Computed values

We ran mBEEF on anti-Ruddlesden–Popper Ca4Bi2O and found that its E_form is -1.61 eV/atom.
We ran PBEsol on Cu2CdSiSe4 [I-42m] and found that its extinction coefficient at 193 nm is 2.068.
When IrCo6Pt [P-6m2] is calculated with PBEsol (remark: without LO-TO splitting), the highest Γ-point phonon frequency is 274 1/cm.
When CsCaBi [P4/nmm] (at a pressure of 3 GPa) is calculated with LDA, the bulk elastic modulus is 33 GPa.
We ran HISS on Mn2V3AlS8 [R-3m] and found that its magnetic moment is 0.29 Bohr magnetons per atom.
When GeSi6C6Sn [R3m] is calculated with r2SCAN, the E_form is 0.10 eV/atom.
When Y2S2Se [C2] is calculated with HSE06, the calculated energy gap is 2.54 eV.
We ran TASK on SnSSe [P6_3mc] and found that its conduction-band effective mass is 0.38 m0.
When Sc8Ru2ZnHg [I4/mmm] is calculated with PET-OMat-S (machine-learned potential), the Hill shear modulus is 31.41 GPa, the isotropic Young's modulus in the Voigt–Reuss–Hill (VRH) scheme is 81.98 GPa, the C11 is 113.5 GPa, the C12 is 52.42 GPa, the C13 is 58.59 GPa and the C33 is 75.97 GPa.
When K2Ti4O9 [C2/m] (under uniaxial strain of +2.4% in the [010] direction, other dimensions fixed) is calculated with SevenNet-l3i5 (machine-learned potential), the strain energy is 4.428 meV per atom and the uniaxial stress (tension positive) is 4.189 GPa.
We ran EV93 on Bi2TeO6 [Cmce] (under uniaxial strain of +2% in the [010] direction, other dimensions fixed) and found that its calculated energy gap is 1.82 eV.
When C14H10N2 [P2_1/c] (at a pressure of 2 GPa) is calculated with r2SCAN+D3(BJ), the lattice constant a is 10.33 angstrom, the b is 5.387 angstrom, the c lattice constant is 7.640 angstrom, the density ρ is 1.628 g cm⁻³, the average nearest-neighbour interatomic distance is 1.139 angstrom and the shortest C nearest-neighbour distance is 1.077 angstrom. As measured, C14H10N2 (P21/c) has a = 10.756, b = 5.601, c = 8.329 Å (single crystal, 296 K, single-crystal X-ray diffraction, on the paper's own axes).
When La2Zn3Si [Fmmm] is calculated with PBEsol, the minimum optical phonon frequency ω_min at the Γ point (imaginary modes negative) is -41.34 1/cm.
We ran PBEsol on CuAlSe2 [P6_3/mmc] and found that its calculated lowest direct band-gap energy E_dir is 1.130 eV. As measured, CuAlSe2 (I-42d) has a band gap of 2.74 eV (single crystal, 77 K, photoreflectance A exciton).
We ran r2SCAN on Rb2CuBr7 [I4/mmm] and found that its atomic volume is 34.3 A^3/atom.
When Pb7S5Se2 [R-3m] (at a pressure of 6 GPa) is calculated with r2SCAN, the atomic volume is 25.1 A^3/atom.
When GaAl2Sb3 [P3m1] (P3m1 ordering, 33% unlike pairs) is calculated with PBEsol+D3(BJ) (remark: doubtful: it includes the strain energy of another functional's geometry), the E_form is -0.03 eV/atom.
When vacancy-ordered double perovskite Rb2SnCl6 is calculated with HSE03, the calculated energy gap is 3.61 eV. In experiments on it, the optical gap is 4.42 eV (powder, diffuse reflectance).
We ran PBEsol on Li2RaPbSe4 [I-42m] and found that its conduction-band effective mass is 0.37 m0.
When Mg2Co2Ga3 [C2/m] ((001) in-plane biaxial strain of -1%) is calculated with r2SCAN, the longest center-to-vertex distance in the Ga coordination polyhedron is 3.124 angstrom and the out-of-plane strain normal to (001) is 0.906 %.
We ran r2SCAN on Y3BiO6 [R-3] and found that its lattice constant a is 9.689 angstrom, its c lattice constant is 11.49 angstrom, its density ρ is 6.100 g cm⁻³ and its average nearest-neighbour interatomic distance is 2.249 angstrom.
We ran HSE06+D3 on Br [I-43m] and found that its atomic volume is 65.7 A^3/atom. Experimentally, Br (Cmce) has a volume of 32.25 Å³/atom (80 K, diffraction).
When AgCuHgGeSe4 [Aem2] is calculated with PET-OMat-S (machine-learned potential), the atomic volume is 25.9 A^3/atom.
When IrSbSe [P2_1/c] is calculated with r2SCAN, the average distance from the Se site to its 4 nearest neighbors is 2.584 angstrom.
When Zr4N2O5 [I4cm] (+2% biaxial strain in the (110) plane, other dimensions held) is calculated with r2SCAN, the calculated energy gap is 2.72 eV.
When Nb2NiAl3 [P6_3/mmc] ((10-10) in-plane biaxial strain of -1.2%) is calculated with HSE06, the mean density of states in a window of roughly ±0.4 eV centred on E_F is 0.287 states/eV per atom.
We ran r2SCAN on HfZrV6Ge4 [Amm2] ((001) in-plane biaxial strain of -2.4%) and found that its atomic volume is 14.9 A^3/atom.
When ZrTiPd2Cu2Al2 [P-4m2] is calculated with r2SCAN-L, the atomic volume is 15.2 A^3/atom.
We ran r2SCAN on In7Te [Fm-3m] (-1.6% uniaxial strain along [111]) (remark: doubtful: the k-mesh, or the interpolation on it, may be too coarse) and found that its lattice constant a is 9.595 angstrom, its density ρ is 7.005 g cm⁻³, its longest center-to-vertex distance in the Te coordination polyhedron is 3.415 angstrom and its average strain perpendicular to the loading direction is 0.449 %.
When Cs2AuAs [Cmcm] is calculated with PET-OMat-S (machine-learned potential), the atomic volume is 38.8 A^3/atom.
When V4Fe4Co [I4/mmm] is calculated with PBEsol (remark: doubtful: it relaxed to a cell whose proportions differ from the given one's by over 8%), the magnetic moment is 0.16 Bohr magnetons per atom.
We ran PBEsol on YCu4Al2 [I4/mmm] (-3.6% biaxial strain in the (001) plane, other dimensions held) and found that its mean density of states in a window of roughly ±0.2 eV centred on E_F is 0.368 states/eV per atom, its strain energy is 41.48 meV per atom and its average in-plane stress (tensile positive) is -13.71 GPa.